Computed values

Compound, Symmetry, Functional, Average volume per atom [Å^3/atom], experiment
monoclinic PdLiO2, "C2/m, No. 12", r²SCAN, 9.9, -
monoclinic NbCeN3, "P21/m, No. 11", r²SCAN, 15.6, -
cubic TaRbF6, "F-43m, No. 216", GGA-PBE, 23.6, -
orthorhombic RhGdC2, "Amm2, No. 38", r²SCAN, 13.7, -
cubic Os4LaB4, "F-43m, No. 216", GGA-PBE, 12.8, -
Li7Sb3S11, P1, r²SCAN, 23.1, -
hexagonal Sc3Y, "P63/mmc, No. 194", GGA-PBE, 26.6, -
rhombohedral CuAgF6, "R-3, No. 148", r²SCAN, 12.5, -
orthorhombic In2Ba3O4S2, "Amm2, No. 38", r2SCAN+rVV10, 22.9, -
trigonal Zr2InF9, "P321, No. 150", GGA-PBE, 21.2, -
Ca3VN3, Cmcm, GGA-PBE, 16.1, volume 16.04 Å³/atom (diffraction)
rhombohedral Fe4ZnCaO8, "R3m, No. 160", r²SCAN, 11.2, -
Cs5InSn3, P21/m, r²SCAN, 51.3, -
Fe3O5, C2/c, r2SCAN+U, 10.3, -
hexagonal MoTiC2, "P63/mmc, No. 194", r²SCAN, 10.1, -
orthorhombic SnCdSb2, "Pmc21, No. 26", r2SCAN+rVV10, 34.4, -